Compound & Symmetry & Theory & Remark & Atomic volume [Å³ per atom] & experiment \\
\hline
Cr5B3 & I4/mcm, No. 140 & GGA-PBE & - & 9.2 & volume = 9.18 Å³/atom (diffraction) \\
tetragonal thallium monoselenide & I4/mcm, No. 140 & vdW-DF2 & - & 33.7 & volume = 28.02 Å³/atom (diffraction) \\
Nd3Ni13B2 & P6/mmm, No. 191 & BEEF-vdW & - & 13.6 & volume = 13.14 Å³/atom (diffraction) \\
beta-gallium(II) sulfide & - & revTPSS & it relaxed far from the starting structure & 26.7 & volume = 21.57 Å³/atom (diffraction) \\
β-digallium triselenide & Cc, No. 9 & B3LYP & - & 27.2 & volume = 24.56 Å³/atom (diffraction) \\
YB6 & Pm-3m & B3LYP & - & 9.8 & - \\
beta-lead(II) fluoride & - & BEEF-vdW & - & 18.6 & volume = 17.38 Å³/atom (diffraction) \\
Cr23C6 & Fm-3m & GGA-PBE & - & 10.1 & volume = 10.41 Å³/atom (diffraction) \\
cesium iodate & R3m, No. 160 & r2SCAN+D4 & - & 20.2 & volume = 20.37 Å³/atom (296 K, diffraction) \\
hexagonal LaBr3 & P63/m & GGA-PBE & - & 32.3 & volume = 30.98 Å³/atom (diffraction) \\
half-Heusler titanium nickel tin & F-43m, No. 216 & r2SCANh & - & 17.0 & volume = 17.44 Å³/atom (diffraction) \\
phenakite-type dilithium molybdate & - & r2SCAN0 & - & 13.2 & volume = 13.49 Å³/atom (150 K, diffraction) \\
ordered chalcopyrite zinc tin phosphide & - & HSE06 hybrid DFT & - & 22.8 & - \\
beta-NaFeO2-type LGSe & - & GGA-PBEsol & - & 23.1 & volume = 22.98 Å³/atom (diffraction) \\
1T-TiS2 & P-3m1 & revPBE & it relaxed far from the starting structure & 29.2 & volume = 18.96 Å³/atom (diffraction) \\
inyoite (CaB3O3(OH)5·4H2O) & - & r2SCAN0 & - & 8.3 & - \\